compound & symmetry & system & functional & V/N [Å³/atom] & measured \\
\hline
AlN & Fm-3m & -1% uniaxial strain along [111] & PBE+D3 & 8 & unstrained AlN (P63mc): volume = 10.43 Å³/atom (diffraction) \\
C1 N3 Zr4 & Cmmm & - & GGA-PBEsol & 12 & - \\
ordered Ta$_{0.25}$Nb$_{0.75}$As$_{0.5}$P$_{0.5}$ & Cm & biaxially strained by +1% in the (001) plane & MACE-MPA-0 (machine-learned potential) & 17 & - \\
ordered W$_{0.75}$Mo$_{0.25}$S$_{0.5}$Se$_{1.5}$ & P3m1 & biaxially strained by +0.8% in the (0001) plane & PBE+D3(BJ) & 19 & - \\
Bi1 Nb1 O6 Sr2 & P4/mmm & - & GGA-PBE & 16 & - \\
ordered Sn$_{0.5}$Ge$_{0.5}$ & I$\bar{4}$m2 & +2.4% uniaxial strain parallel to [110] & PET-OMAD-S (machine-learned potential) & 23 & - \\
ordered Ba$_{0.5}$Sr$_{0.25}$Ca$_{0.25}$TiO$_{3}$ & I4/mmm & biaxially strained by +1% in the (110) plane & rigid-ion Morse (force field) & 12 & - \\
ordered Ge$_{0.25}$Si$_{0.75}$ & P3m1 & -1.6% uniaxial strain parallel to [0001] & MACE-MPA-0 (machine-learned potential) & 21 & - \\
ordered Cd$_{0.5}$Hg$_{0.5}$Se & Pmn2$_{1}$ & - & PBE+D3(BJ) & 29 & - \\
Hf2 La1 Na1 O6 & P4/mmm & P = 3 GPa & GGA-PBEsol & 13 & - \\
Mo1 N2 Ru2 Zr1 & P4mm & P = 6 GPa & LDA & 12 & - \\
C4 Si3 Ti1 & R3m & - & PET-OMAD-S+D3(BJ) (machine-learned potential) & 11 & - \\
GeSc2Se2Te2 & I-4m2 & -3.6% biaxial strain in the (001) plane & r²SCAN & 25 & - \\
wurtzite InP & P6$_{3}$mc & - & SevenNet-l3i5 (machine-learned potential) & 26 & InP (F-43m): volume = 25.41 Å³/atom (diffraction) \\
SnGeSi & P-3m1 & - & PET-OMAD-S (machine-learned potential) & 25 & - \\
hcp Ir & - & - & revPBE & 15 & Ir (Fm-3m): volume = 14.15 Å³/atom (diffraction) \\
sinoite (Si$_{2}$N$_{2}$O) & - & biaxially strained by +3% in the (010) plane & PET-OMat-S+D3(BJ) (machine-learned potential) & 12 & unstrained Si2N2O (Cmc21): volume = 11.76 Å³/atom (diffraction) \\
Cu1 Pt2 & I4/mmm & - & GGA-PBE & 14 & - \\
Co1 Fe1 Ni2 & Fm$\bar{3}$m & - & r2SCAN+rVV10 & 11 & - \\
Al2 As1 Ca1 Ga1 & P3m1 & -2% uniaxial strain parallel to [0001] & PET-OMAD-S (machine-learned potential) & 21 & - \\
rock-salt AgCl & Fm$\bar{3}$m & biaxially strained by -3% in the (110) plane & PBE+D3(BJ) & 21 & unstrained AgCl (Fm-3m): volume = 21.33 Å³/atom (diffraction) \\
Ga2AlP3 & Cm & Cm order with 39% unlike pairs & LDA & 20 & - \\
zinc-blende Si$_{0.5}$Ge$_{0.5}$ & - & - & PBE+SOC & 22 & - \\
Y & Fm$\bar{3}$m & P = 6 GPa & PET-MAD-S 1.6 (machine-learned potential) & 29 & Y (P63/mmc) at ambient pressure: volume = 33.18 Å³/atom (diffraction) \\
Hf1 N4 Sc3 & Pm$\bar{3}$m & - & RPBE & 12 & - \\
B2 NiSi & Pm$\bar{3}$m & - & GGA-PBE & 11 & NiSi (Pnma): volume = 12.09 Å³/atom (diffraction) \\
ordered NiGe$_{0.5}$Si$_{0.5}$ & P2$_{1}$/m & - & MACE-MPA-0 (machine-learned potential) & 13 & - \\
ordered HfS$_{1.5}$Se$_{0.5}$ & P3m1 & - & LDA & 21 & - \\
Nb1 O6 Sr2 Ti1 & P4/mmm & +2.4% uniaxial strain parallel to [110] & PET-MAD-S 1.6 (machine-learned potential) & 13 & - \\
C4 Cr1 Tb1 & Pbam & - & GGA-PBE & 10 & - \\
Cr1 In3 Y8 & P6$_{3}$mc & - & GGA-PBE & 28 & - \\
Ge1 S1 Se1 & P3m1 & - & PBE+D3(BJ) & 21 & - \\